crystal; symmetry; system; functional; remark; result; experiment
Mg3CdN; Pm-3m; -; DFT-PBE; -; atomic volume 16.7 Å³ per atom; -
CuInAsCl; I2_12_12_1; (100) in-plane biaxial strain of +1%; DFT (LDA); -; atomic volume 23.6 Å³ per atom; -
MnCo2; P-3m1; at 2.5 GPa; DFT-r2SCAN; -; "electronic DOS in a window of about ±0.2 eV centered on the Fermi energy 1.472 states/eV per atom; average v_F 3.014 10⁵ m/s"; -
zinc-blende SiC; -; -; GW (G0W0 from PBE); -; theoretical direct band gap 5.609 eV; smallest direct gap 6.0 eV (3C, 298 K)
Al3BN4; P-43m; +3.6% (001) biaxial strain, out-of-plane dimension fixed; DFT-r2SCAN; -; "directional harmonic mean hole mass ⟨1/m_h*⟩⁻¹ 0.757 m_e; strain energy 37.48 meV/atom; average in-plane stress (σ_xx + σ_yy)/2 (tensile > 0) 16.97 GPa"; -
PdTe2; Pa-3; -; optB88-vdW; -; atomic volume 26.1 Å³ per atom; PdTe2 (P-3m1): volume 23.90 Å³/atom (113 K, diffraction)
gamma-Si3N4; -; -; HSE06@PBE; -; theoretical direct band gap 4.686 eV; band gap 4.8 eV (cubic spinel, powder, soft X-ray absorption and emission spectroscopy)
Si5Ge3Sn2; R3m; -1.5% biaxial strain in the (0001) plane; DFT-PBE; -; "electronic DOS in a window of about ±0.2 eV centered on the Fermi energy 0.082 states/eV per atom; strain energy 5.500 meV/atom; average in-plane stress (σ_xx + σ_yy)/2 (tensile > 0) -2.358 GPa"; -
CdIn2S4; Fd-3m; -; DFT-PBE; doubtful; "average high-frequency dielectric constant 7.279; directionally averaged long-wavelength refractive index 2.698"; electronic permittivity 6.5, refractive index 2.55
YPd3N2I2; Cc; (001) in-plane biaxial strain of -4.5%; DFT-PBE; -; "unit-cell parameter a 10.60 Å; b-axis lattice constant 11.03 Å; unit-cell parameter c 6.071 Å; mass per unit volume 6.538 g/cm3; mean nearest-neighbor separation 2.192 Å; smallest first-neighbour distance of yttrium 2.228 Å"; -
rock-salt SrTe; Fm-3m; -; HSE06@PBE; -; theoretical direct band gap 3.228 eV; smallest direct gap 3.6 eV (optical spectroscopy)
Fe2N3; P-3m1; -; PET-OMat-S (machine-learned potential); without LO-TO splitting; highest Γ-point phonon frequency 1256 cm⁻¹; -
Cr3CuN; P-4m2; on the lattice of Cr3AgN; DFT-PBEsol; -; "electronic DOS in a window of about ±0.4 eV centered on the Fermi energy 0.883 states/eV per atom; maximum site-projected spin moment 2.241 Bohr magnetons"; -
Sr2MgB2S6; C2/m; -; DFT-PBEsol; -; formation energy per atom -1.24 eV/atom; -
ZrS2; Pca2_1; +1.5% strain along [100], no Poisson relaxation; GFN1-xTB (tight binding); doubtful; effective mass of electrons 2.92 m_e; -
PbC3; P-4m2; lattice parameters set to SnC3 values; DFT-PBEsol; -; electronic DOS in a window of about ±0.2 eV centered on the Fermi energy 0.038 states/eV per atom; -